First-principles data

NbO6Zr2 (P-3m1), (0001) plane strained biaxially by +3%, remaining dimensions unchanged / PBE / density of states N(E) averaged over approximately EF ± 0.2 eV 0.697 states/eV per atom / average in-plane normal stress (+ tensile, − compressive) 13.78 GPa
Co2HfWO8 (Amm2) / r2SCAN+rVV10 (remark: not the ground state) / computed band gap 1.03 eV
RuSi2 (Fm-3m) / r2SCAN+rVV10 / lowest zone-center optical phonon frequency (negative if imaginary) 264.2 cm^-1
AlMn (Pm-3m) / SevenNet-l3i5 (machine-learned potential) (remark: without LO-TO splitting) / highest Γ-point phonon frequency 305 cm^-1
HfO2 (P42/nmc), +1% uniaxial strain along [001] / GW (G0W0@PBE) / computed minimum direct energy gap 6.237 eV; vs measured: unstrained HfO2 (monoclinic, P21/c): smallest direct gap 5.61 eV (powder, 300 K, diffuse reflectance)
δ-AuSn, P = 1 GPa / PBEsol / mean atomic volume 22.3 Å³ per atom; vs measured: AuSn (P63/mmc) at ambient pressure: volume 22.35 Å³/atom (diffraction)
Al2As3Ga (P3m1), +0.5% equibiaxial strain in (0001) / GFN1-xTB (tight binding) / mean atomic volume 22.6 Å³ per atom
Ge5Ta3 (Pmmm) / PET-OMat-S (machine-learned potential) / lowest zone-center optical phonon frequency (negative if imaginary) 36.13 cm^-1